At the PET-MAD-S 1.6+D3(BJ) (machine-learned potential) level, rhombohedral S2 Sb2 Se1 (R3̄m) (-2.25% biaxial strain parallel to (0001), zero out-of-plane strain) (remark: without LO-TO splitting) shows a highest-frequency Γ mode without LO–TO splitting of 303 cm^-1.
At the PBEsol level, rhombohedral Ca1 F6 Mn1 (R3̄m) (remark: without LO-TO splitting) shows a highest-frequency Γ mode without LO–TO splitting of 631 cm^-1.
According to r²SCAN+D3(BJ), trigonal Br1 I5 P3 Rh3 (P31m) (remark: without LO-TO splitting) has a highest-frequency Γ mode without LO–TO splitting of 465 cm^-1.
At the r2SCAN level, orthorhombic C2 Co1 Lu1 (Amm2) (shear strain of +0.75% between the [001] and [010] directions) (remark: doubtful: the differences between the cells may be largely numerical noise or rounding; without LO-TO splitting) shows a highest-frequency Γ mode without LO–TO splitting of 1331 cm^-1.
According to rev-vdW-DF2, Ge2Sn2S3Se (R3m) (remark: without LO-TO splitting) has a highest-frequency Γ mode without LO–TO splitting of 242 cm^-1.
According to PBEsol, tetragonal Ba1 Ge1 Li2 O4 (I4̄2m) (remark: without LO-TO splitting) has a highest-frequency Γ mode without LO–TO splitting of 696 cm^-1.
At the GFN1-xTB (tight binding) level, tetragonal Ag1 Cu2 I4 (P4̄2m) (-2.4% (001) biaxial strain) (remark: without LO-TO splitting) shows a highest-frequency Γ mode without LO–TO splitting of 198 cm^-1.
At the PBEsol level, monoclinic Cu4 Pb1 Sn1 Te6 (Cm) (remark: without LO-TO splitting) shows a highest-frequency Γ mode without LO–TO splitting of 186 cm^-1.
According to PET-OMat-S (machine-learned potential), hexagonal C1 Ge1 W2 (P6₃/mmc) (in the Nb₂GeC lattice) (remark: without LO-TO splitting) has a highest-frequency Γ mode without LO–TO splitting of 529 cm^-1.
At the MACE-MPA-0 (machine-learned potential) level, AlB2-type ErSi₂ (remark: not the ground state; without LO-TO splitting) shows a highest-frequency Γ mode without LO–TO splitting of 380 cm^-1.
According to HSE06, rhombohedral Ge2 La2 Te1 (R3̄m) (remark: without LO-TO splitting) has a highest-frequency Γ mode without LO–TO splitting of 166 cm^-1.
According to MACE-MPA-0 (machine-learned potential), L12 TiIr3 (Pm-3m) (-1% biaxial strain in the (111) plane) (remark: without LO-TO splitting) has a highest-frequency Γ mode without LO–TO splitting of 204 cm^-1.
According to HISS, orthorhombic As1 Sb2 Sc4 Te1 (Cmmm) (in the Sc₄Bi₂AsTe lattice) (remark: without LO-TO splitting) has a highest-frequency Γ mode without LO–TO splitting of 257 cm^-1.
At the r2SCAN level, tetragonal Al2 Ga1 Si1 Sr1 (I4mm) (remark: without LO-TO splitting) shows a highest-frequency Γ mode without LO–TO splitting of 332 cm^-1.
According to r2SCAN, BaSbO3 (R-3) (remark: without LO-TO splitting) has a highest-frequency Γ mode without LO–TO splitting of 606 cm^-1. When BaSbO3 (breathing-distorted cubic perovskite, Fm-3m) is measured, the highest zone-centre phonon is 672 cm⁻¹ (powder, Raman scattering).
At the r2SCAN level, beta-HgS (F-43m) (+0.5% uniaxial strain along [001]) (remark: without LO-TO splitting) shows a highest-frequency Γ mode without LO–TO splitting of 160 cm^-1. When HgS (F-43m) is measured, the highest zone-centre phonon is 177 cm⁻¹ (film, optical spectra).
According to PBEsol, tetragonal Ni2 Si2 Y1 (I4/mmm) (remark: without LO-TO splitting) has a highest-frequency Γ mode without LO–TO splitting of 403 cm^-1.
According to PBEsol, rhombohedral Al2 P1 Sb1 (R3m) (-1.5% (101̄0) biaxial strain) (remark: without LO-TO splitting) has a highest-frequency Γ mode without LO–TO splitting of 427 cm^-1.
At the MACE-MPA-0 (machine-learned potential) level, tetragonal Cu1 Ge2 Mn1 Y1 (I4̄m2) (ε_[110] = -0.75%, uniaxial) (remark: without LO-TO splitting) shows a highest-frequency Γ mode without LO–TO splitting of 224 cm^-1.
According to PBEsol, rhombohedral Br6 Ni1 Ra1 (R3̄m) (remark: without LO-TO splitting) has a highest-frequency Γ mode without LO–TO splitting of 257 cm^-1.
At the r2SCAN level, cubic Ba2 O6 Pb1 Zr1 (Fm3̄m) (ε_[111] = +0.5%, uniaxial) (remark: without LO-TO splitting) shows a highest-frequency Γ mode without LO–TO splitting of 747 cm^-1.
According to r2SCAN, hexagonal Br2 Ga1 I1 (P6₃/mmc) (remark: without LO-TO splitting) has a highest-frequency Γ mode without LO–TO splitting of 198 cm^-1.
According to PET-OMAD-S (machine-learned potential), α′-Ag₃In (Pm3̄m) (+1% uniaxial deformation along [111], cell otherwise fixed) (remark: without LO-TO splitting) has a highest-frequency Γ mode without LO–TO splitting of 155 cm^-1.
At the SG4 level, orthorhombic Br1 Cu1 K2 (Cmcm) (remark: without LO-TO splitting) shows a highest-frequency Γ mode without LO–TO splitting of 242 cm^-1.